Task: estimate the HSE result for Gd2S3-type Y2O3 (space group Pnma) (at 7.5 GPa).
Answer: V/N 12.2 Å³ per atom
As measured, Y2O3 (Ia-3) at ambient pressure has a volume of 14.91 Å³/atom (diffraction).

Q: What does r²SCAN give for Zn3CuS4 (space group P-43m) (+1% uniaxial strain along [111])?
A: The V/N is 19.1 Å³ per atom.